MS2 gives Pb2GeGa5 (P3m1) (remark: doubtful: it includes the strain energy of another functional's geometry) a ΔEf of 0.1 eV per atom. PET-OMAD-S+D3(BJ) (machine-learned potential) predicts that beta-GaSe (P63/mmc) (at 1 GPa) has a lowest optical-branch frequency at the BZ center (negative for an imaginary mode) of 26.40 cm⁻¹. PET-OMat-S (machine-learned potential) predicts that PbSe2Sn (R-3m, No. 166) (under an applied pressure of 8 GPa) has an average volume per atom of 25 A^3/atom. DFT-PBE predicts that CoNiPt4Ru2 (R-3m, No. 166) (remark: doubtful: it includes the strain energy of another functional's geometry) has a ΔEf of 0.3 eV per atom. DFT-PBE gives Co2PdRuSi8 (P4/mmm, No. 123) an average volume per atom of 14 A^3/atom. DFT-PBE predicts that Ga5P4Sb (I-4, No. 82) (in the unit cell of In5P4Sb) has a calculated band-gap energy of 0.0 eV. DFT-r2SCAN predicts that wolfram has a near-Fermi-level density of states (DOS, window half-width ≈ 0.2 eV) of 0.392 states/eV per atom, a mean Fermi speed of 8.519 10⁵ m/s and an E − E_fcc of -556.8 meV atom⁻¹. When unstrained Mo2N (I41/amd) is measured, the volume is 11.76 Å³/atom (diffraction). CHGNet 0.3.0 (machine-learned potential) gives β-dimolybdenum nitride (ε_[001] = +2%, uniaxial) an average volume per atom of 12 A^3/atom.